BaTiSi3O9 (P-6c2) by r²SCANh → theoretical direct band gap 4.685 eV
Ga6N3P2As (P3m1), -1.2% biaxial strain in the (0001) plane by r²SCAN → out-of-plane strain normal to (0001) 0.553 %
TaW2MoS8 (P-6m2), -0.5% biaxial strain in the (0001) plane by GFN1-xTB (tight binding) → mean density of states in a window of roughly ±0.4 eV centred on EF 0.242 states/eV per atom, energy difference ΔE with respect to the unstrained lattice 0.550 meV per atom, mean in-plane normal stress in the tension-positive convention -1.097 GPa
LaYAl2O6 (I-42m), -4.5% uniaxial strain along [001] by MACE-MPA-0 (machine-learned potential) → cell volume per atom 10.6 Å³ per atom
ordered PtGe0.5Si0.5 (Pmn21), +3% biaxial strain in the (001) plane, other dimensions held by GGA-PBEsol → mean density of states in a window of roughly ±0.2 eV centred on EF 0.270 states/eV per atom
AgIn2Sn2 (I4/mmm) by GGA-PBEsol → formation energy from the elements 0.00 eV/atom
Pb2HfZrO6 (P4/mmm), on the lattice of Pb2HfTiO6 by GGA-PBE → theoretical band gap 2.33 eV
Fe (Fm-3m) by PET-OMat-S (machine-learned potential) → cell volume per atom 10.3 Å³ per atom; vs experiment: Fe (Im-3m): volume = 11.64 Å³/atom (10 K, diffraction)
Cu3CSe (Pmmm) by r²SCAN+rVV10 → mean density of states in a window of roughly ±0.2 eV centred on EF 0.742 states/eV per atom
ordered PbSn0.5Ge0.5 (P-4m2), -1% uniaxial strain along [110] by r²SCAN → mean strain normal to the load axis 0.374 %
MnFe3 (P4/mmm), +2% biaxial strain in the (100) plane by GGA-PBEsol → magnetization M 1.81 μB per atom
Ta3VO10 (Pm) by WC → formation energy from the elements -2.84 eV/atom